DFT results

Q: What does GGA-PBEsol give for trigonal SnGe₂SeTe₂ (P3m1, no. 156)?
A: The calculated largest spacing between adjacent energy levels near the Fermi level is 0.514 eV and the calculated gap between the highest occupied and lowest unoccupied levels is 0.514 eV.

Q: What does HSE give for trigonal ordered Hf₀.₂₅Zr₀.₂₅Ti₀.₅S₂ (P3m1, no. 156)?
A: The calculated largest spacing between adjacent energy levels near the Fermi level is 0.723 eV and the calculated gap between the highest occupied and lowest unoccupied levels is 0.723 eV.

Task: estimate the GGA-PBE result for rhombohedral ordered Ge₁.₅Si₁.₅N₄ (R3, no. 146).
Answer: calculated largest spacing between adjacent energy levels near the Fermi level 3.134 eV and calculated gap between the highest occupied and lowest unoccupied levels 3.134 eV

Q: What does GGA-PBE give for a neutral missing Sc atom (site 2 of 3) in monoclinic YSc₃InN₅ (Cm, no. 8) (30-atom cell) (remark: doubtful: the moment doesn't fit the electron count, so bands are partly filled on this k-mesh)?
A: The calculated largest spacing between adjacent energy levels near the Fermi level is 1.198 eV and the calculated gap between the highest occupied and lowest unoccupied levels is 0.000 eV.

Q: What does PBE0@PBE give for a neutral Ge vacancy in Si7Ge (Cm) (32-atom cell)?
A: The calculated largest spacing between adjacent energy levels near the Fermi level is 1.828 eV and the calculated gap between the highest occupied and lowest unoccupied levels is 1.828 eV.

Task: estimate the GGA-PBE result for rhombohedral CdInAlO₄ (R3m, no. 160).
Answer: calculated largest spacing between adjacent energy levels near the Fermi level 1.105 eV and calculated gap between the highest occupied and lowest unoccupied levels 1.105 eV

Task: estimate the B3LYP result for a C dopant on a N site (site 1 of 2) in phenacite-type Ge₃N₄ (1 in 24) (remark: doubtful).
Answer: calculated largest spacing between adjacent energy levels near the Fermi level 2.730 eV

Q: What does HSE give for a neutral Zr vacancy in ZnZrF6 (Fm-3m) (32-atom cell)?
A: The calculated largest spacing between adjacent energy levels near the Fermi level is 6.196 eV, the calculated gap between the highest occupied and lowest unoccupied levels is 0.000 eV, the total magnetization of the cell is 4 μB and the largest atomic spin magnetic moment is 0.432 μB.

Task: estimate the HSE06@PBE result for monoclinic ZnSiO₃ (C2/m, no. 12).
Answer: calculated largest spacing between adjacent energy levels near the Fermi level 4.825 eV and calculated gap between the highest occupied and lowest unoccupied levels 4.825 eV

Q: What does HSE06@PBE give for trigonal In₂MoO₆ (P3̄1m, no. 162)?
A: The calculated largest spacing between adjacent energy levels near the Fermi level is 3.646 eV and the calculated gap between the highest occupied and lowest unoccupied levels is 3.646 eV.

Q: What does HSE06@PBE give for a neutral W antisite on the Mo site (site 2 of 2) in trigonal ordered W₀.₅Mo₀.₅S₀.₂₅Se₁.₇₅ (P3m1, no. 156) (36-atom cell)?
A: The calculated largest spacing between adjacent energy levels near the Fermi level is 1.150 eV and the calculated gap between the highest occupied and lowest unoccupied levels is 1.150 eV.

Q: What does LAK give for a P dopant on a S site (next to 1 Mo and 2 W) in orthorhombic ordered W₀.₅Mo₀.₅S₂ (Pmma, no. 51) (1 in 16)?
A: The calculated largest spacing between adjacent energy levels near the Fermi level is 0.586 eV and the calculated gap between the highest occupied and lowest unoccupied levels is 0.000 eV.
When undoped W0.5Mo0.5S2 (alloy, P63/mmc) is measured, the band gap is 1.4 eV (photoluminescence at ambient conditions).

Task: estimate the HSEsol result for a Sb dopant on a Se site (site 2 of 4) in trigonal WSSe (P3m1, no. 156) (1 in 12).
Answer: calculated largest spacing between adjacent energy levels near the Fermi level 0.637 eV and calculated gap between the highest occupied and lowest unoccupied levels 0.000 eV
In the lab, WSSe (P3m1) shows an optical gap of 1.9 eV (film, 1 layer, 0 K, photoluminescence).

Q: What does HSEsol give for orthorhombic ordered Sn₀.₇₅Ge₀.₂₅O₂ (Immm, no. 71)?
A: The calculated largest spacing between adjacent energy levels near the Fermi level is 2.216 eV and the calculated gap between the highest occupied and lowest unoccupied levels is 2.216 eV.

Task: estimate the DFT-LDA result for cubic SnSe₂O₆ (Pa3̄, no. 205).
Answer: calculated largest spacing between adjacent energy levels near the Fermi level 2.833 eV and calculated gap between the highest occupied and lowest unoccupied levels 2.833 eV

Task: estimate the HSE result for trigonal NaLi₂H₃ (P3̄m1, no. 164).
Answer: calculated largest spacing between adjacent energy levels near the Fermi level 4.885 eV and calculated gap between the highest occupied and lowest unoccupied levels 4.885 eV

Task: estimate the GGA-PBEsol result for a Pb dopant on a Sr site in cubic SrTiO₃ (Pm3̄m, no. 221) (1 in 7).
Answer: calculated largest spacing between adjacent energy levels near the Fermi level 1.883 eV and calculated gap between the highest occupied and lowest unoccupied levels 1.883 eV
In experiments on undoped SrTiO3 (cubic perovskite, Pm-3m), the band gap is 3.2 eV.

Task: estimate the HSEsol result for chalcopyrite MgSiAs2 (I-42d).
Answer: calculated largest spacing between adjacent energy levels near the Fermi level 1.761 eV and calculated gap between the highest occupied and lowest unoccupied levels 1.761 eV
As measured, it has a band gap of 1.83 eV.

Q: What does HSE06@PBE give for rhombohedral InAlO₃ (R3m, no. 160)?
A: The calculated largest spacing between adjacent energy levels near the Fermi level is 3.750 eV and the calculated gap between the highest occupied and lowest unoccupied levels is 3.750 eV.

Task: estimate the rVV10 result for a Ga dopant on a Ge site in trigonal Sc₂Ge₂Te₅ (P3̄m1, no. 164) (1 in 8).
Answer: calculated largest spacing between adjacent energy levels near the Fermi level 0.507 eV and calculated gap between the highest occupied and lowest unoccupied levels 0.000 eV

Task: estimate the GGA-PBEsol result for a Sn dopant on a Ge site (next to 3 Ge and 1 Si) in orthorhombic Ge₂Si (Pmn2₁, no. 31) (1 in 16) (remark: doubtful: the k-points may have missed a band edge, or a crossing of bands).
Answer: calculated largest spacing between adjacent energy levels near the Fermi level 0.443 eV and calculated gap between the highest occupied and lowest unoccupied levels 0.443 eV

Q: What does PBEsol0 give for a neutral interstitial H atom in monoclinic Na₂Cu₂TeO₆ (C2/m, no. 12) (33-atom cell) (remark: doubtful)?
A: The calculated largest spacing between adjacent energy levels near the Fermi level is 2.034 eV.

Q: What does DFT-LDA give for a Pb dopant on an Y site in rhombohedral YAgF₄ (R3̄m, no. 166) (1 in 4) (remark: doubtful: the moment doesn't fit the electron count, so bands are partly filled on this k-mesh)?
A: The calculated largest spacing between adjacent energy levels near the Fermi level is 2.766 eV and the calculated gap between the highest occupied and lowest unoccupied levels is 0.000 eV.

Task: estimate the GGA-PBEsol result for an isolated sheet of WSe₂.
Answer: calculated largest spacing between adjacent energy levels near the Fermi level 1.679 eV and calculated gap between the highest occupied and lowest unoccupied levels 1.679 eV

Task: estimate the B3LYP result for a neutral missing S atom (next to 3 Ti) in trigonal TiSnS₄ (P3̄m1, no. 164) (24-atom cell) (remark: doubtful).
Answer: calculated largest spacing between adjacent energy levels near the Fermi level 1.177 eV

Task: estimate the GGA-PBE result for a neutral missing N atom (site 2 of 8) in monoclinic HfSi₂N₄ (Pm, no. 6) (28-atom cell) (remark: doubtful: the moment doesn't fit the electron count, so bands are partly filled on this k-mesh).
Answer: calculated largest spacing between adjacent energy levels near the Fermi level 0.517 eV and calculated gap between the highest occupied and lowest unoccupied levels 0.000 eV

Task: estimate the AM05 result for rhombohedral ordered Mg₀.₂Zn₀.₈O (R3̄m, no. 166).
Answer: calculated largest spacing between adjacent energy levels near the Fermi level 1.277 eV and calculated gap between the highest occupied and lowest unoccupied levels 1.277 eV
In the lab, Mg0.2Zn0.8O (alloy, wurtzite, P63mc) shows an optical gap of 3.75 eV (film, 300 K, nominal composition, Mg fraction 0.1725 by EDX, Tauc plot of absorption).

Task: estimate the HSE06@PBE result for a neutral missing Ge atom in monoclinic GeSi₂O₆ (C2, no. 5) (36-atom cell).
Answer: calculated largest spacing between adjacent energy levels near the Fermi level 3.685 eV, calculated gap between the highest occupied and lowest unoccupied levels 1.091 eV, total magnetization of the cell 4 μB and largest atomic spin magnetic moment 0.537 μB

Task: estimate the PW91 result for tetragonal Pb₂AlNbO₆ (P4/mmm, no. 123).
Answer: calculated largest spacing between adjacent energy levels near the Fermi level 0.863 eV and calculated gap between the highest occupied and lowest unoccupied levels 0.863 eV

Q: What does PBE0@PBE give for rhombohedral SiC (R3m, no. 160) (under -1% of biaxial strain in the (111) plane)?
A: The calculated largest spacing between adjacent energy levels near the Fermi level is 2.820 eV and the calculated gap between the highest occupied and lowest unoccupied levels is 2.820 eV.
Measurements on unstrained SiC (8-layer polytype, P63mc) find a band gap of 2.8 eV (optical).

Task: estimate the HSE06@PBE result for GeSi5N8 (I-4).
Answer: calculated largest spacing between adjacent energy levels near the Fermi level 5.048 eV and calculated gap between the highest occupied and lowest unoccupied levels 5.048 eV

Task: estimate the r2SCAN+rVV10 result for a Ta dopant on a Mo site (site 1 of 2) in tetragonal CaPbMo₂O₈ (I4̄, no. 82) (1 in 4).
Answer: calculated largest spacing between adjacent energy levels near the Fermi level 2.164 eV and calculated gap between the highest occupied and lowest unoccupied levels 0.000 eV